DFT results

rev-vdW-DF2 run on HfTiIn (space group P4/nmm) finished: atomic volume = 21.4 A^3/atom
HSE06 hybrid DFT run on Al2SnTe (space group I-42d) finished: atomic volume = 30.3 A^3/atom
OFR2 run on full-Heusler TiRu2Ge finished: atomic volume = 13.7 A^3/atom
DFT (PBEsol) run on ZrO2 (space group Pbca) finished: atomic volume = 13.2 A^3/atom; vs expt.: ZrO2 (P21/c): volume 11.70 Å³/atom (diffraction)
DFT (PBEsol) run on ScPdCuGe2 (space group I-4m2), -2.4% biaxial strain in the (001) plane finished: atomic volume = 15.7 A^3/atom
TM run on MgV2O6 (space group C2/m), at 4 GPa finished: atomic volume = 10.6 A^3/atom; vs expt.: MgV2O6 (C2/m) at ambient pressure: volume 11.28 Å³/atom (diffraction)
r²SCAN+SOC run on Ag3Au5 (space group Amm2) finished: atomic volume = 17.3 A^3/atom
PET-OMat-S (machine-learned potential) run on BaScCu2Ge2 (space group P-3m1) finished: atomic volume = 21.1 A^3/atom
DFT (PBEsol) run on Ta2Ti4C3 (space group P3m1) finished: atomic volume = 13.1 A^3/atom
MS2 run on AlVO4 (space group F-43m), -1% biaxial strain in the (001) plane finished: atomic volume = 21.1 A^3/atom
PET-OMat-S (machine-learned potential) run on Y3As2Bi (space group P-3m1) finished: atomic volume = 26.9 A^3/atom
r2SCAN meta-GGA run on Mg2STe (space group I-42d) finished: atomic volume = 27.6 A^3/atom